Computed values

With B3LYP, we obtain for MgAl2Se2S2 (P-4) (2 + 2 superlattice) a theoretical band gap of 4.46 eV. Calculations on rhombohedral Sn2Mo3V3 (R32) (superlattice period 1 + 1) with HSEsol yield a theoretical band gap of 0.00 eV. Calculations on tetragonal PbPtPdYb (P4/mmm) (superlattice period 2 + 2) with DFT-r2SCAN (remark: 4f levels left out) yield a theoretical band gap of 0.00 eV. Experiment gives AlRu (Pm-3m) a band gap of 0 eV (metallic, no gap). With DFT-HSE06, we obtain for CsCl-type AlRu a theoretical band gap of 0.00 eV. In experiments on InS (Pnnm), the band gap is 1.9 eV (single crystal, 300 K, optical measurements). Calculations on orthorhombic InS (Pnnm) with PBEsol+D3 (remark: doubtful: it relaxed to a cell whose proportions differ from the given one's by over 8%) yield a theoretical band gap of 0.79 eV. With DFT-PBEsol, we obtain for tetragonal Cu3Pd4Mn (P4/mmm) a theoretical band gap of 0.00 eV. In the lab, Ni2B (I4/mcm) shows a band gap of 0 eV (metallic, no gap). With HSE12s, we obtain for tetragonal Ni2B (I4/mcm) a theoretical band gap of 0.00 eV. In the lab, NbSe2 (P63/mmc) shows a band gap of 0 eV (a metal, no gap). With rVV10, we obtain for 3R-NbSe2 (R3m) a theoretical band gap of 0.00 eV. With v2-sregTM, we obtain for full-Heusler Co2TiSi a theoretical band gap of 0.00 eV. With B3LYP, we obtain for orthorhombic Ag2GeSTe2 (Cmc21) a theoretical band gap of 0.99 eV. With DFT-HSE06, we obtain for trigonal AlAuS2 (P3m1) a theoretical band gap of 2.19 eV. With DFT (LDA), we obtain for monoclinic Cu2As2SeS (P21/c) (superlattice period 2 + 2) a theoretical band gap of 0.00 eV. With HSEsol, we obtain for monoclinic RuOsN4 (P2/m) (superlattice period 1 + 1) a theoretical band gap of 0.00 eV. Calculations on tetragonal ScYN2 (P4/mmm) (superlattice period 1 + 1) with DFT-r2SCAN yield a theoretical band gap of 0.44 eV. Calculations on NbAsP (Cm) with optB88-vdW yield a theoretical band gap of 0.00 eV. Calculations on rhombohedral Ni4Ti (R-3m) with HISS yield a theoretical band gap of 0.00 eV. With PBEsol+DMFT, we obtain for hexagonal MoNbB4 (P6/mmm) (superlattice period 1 + 1) a theoretical band gap of 0.00 eV. With HISS, we obtain for cubic Cu4RhTi (F-43m) a theoretical band gap of 0.00 eV. With DFT-r2SCAN, we obtain for monoclinic RbCsH2Te2 (Pm) (superlattice period 1 + 1) a theoretical band gap of 2.93 eV. Calculations on monoclinic Ni2IrCoV2Si6 (Pm) (superlattice period 1 + 1) with DFT-HSE06 yield a theoretical band gap of 0.49 eV. With SOGGA11-X, we obtain for monoclinic Ba3STeSe (P2/m) (superlattice period 1 + 1) a theoretical band gap of 4.14 eV. Calculations on tetragonal In3P2As (I-4m2) with r2SCAN0 yield a theoretical band gap of 1.77 eV. With HSE12s, we obtain for a sheet of SrH2S2 (two layers, turned 180°, H over H) a theoretical band gap of 4.78 eV. Calculations on hexagonal AuCuTi (P6/mmm) (superlattice period 1 + 1) with DFT (LDA) yield a theoretical band gap of 0.00 eV.